First-principles data

Mn2AsPS6, sheet, +1.5% biaxial strain in its plane
functional: GGA-PBEsol
largest single-site spin moment (m_max): 1.946 μ_B

TiTaFe6 (No. 194)
functional: GGA-PBE
largest single-site spin moment (m_max): 2.030 μ_B

Li3Co2VO6 (No. 12)
functional: GGA-PBEsol
largest single-site spin moment (m_max): 1.499 μ_B

Cr3FeO6 (No. 36)
functional: r2SCAN meta-GGA
largest single-site spin moment (m_max): 3.980 μ_B

KTiOSe (Pmm2), +1.5% biaxial strain in the (100) plane
functional: HSE03
largest single-site spin moment (m_max): 0.874 μ_B

magnesiochromite (magnesium chromite), at the lattice parameters of MgTi2O4
functional: HSE06 hybrid DFT
largest single-site spin moment (m_max): 2.502 μ_B
measured: unstrained MgCr2O4 (spinel, Fd-3m): ordered moment 2.2 μB (for Cr)

VMn2AlO6 (No. 146)
functional: GGA-PBE
remark: not the ground state
largest single-site spin moment (m_max): 3.701 μ_B

NaMnH3 (Pm-3m), +1.5% biaxial strain in the (111) plane
functional: HSE06 hybrid DFT
remark: not the ground state
largest single-site spin moment (m_max): 4.212 μ_B

AlVO3 (No. 221)
functional: HSE06 hybrid DFT
largest single-site spin moment (m_max): 1.977 μ_B

CsCl-type cobalt monosilicide (No. 221)
functional: GGA-PBE
largest single-site spin moment (m_max): 0.635 μ_B

BaSb2Fe2O7 (No. 155)
functional: PBE+U
largest single-site spin moment (m_max): 4.170 μ_B

Y3Fe4Al7 (Immm)
functional: GGA-PBE
largest single-site spin moment (m_max): 0.000 μ_B

Ca2RuMnO6 (No. 14)
functional: PBE+U
largest single-site spin moment (m_max): 3.790 μ_B

Ti3Co20B6 (No. 225)
functional: GGA-PBE
largest single-site spin moment (m_max): 1.080 μ_B

La2FeAlO6 (No. 148), (0001) in-plane biaxial strain of -0.5%
functional: GGA-PBEsol
largest single-site spin moment (m_max): 0.876 μ_B

AgV3F10 (Fdd2)
functional: PBE+U
largest single-site spin moment (m_max): 1.910 μ_B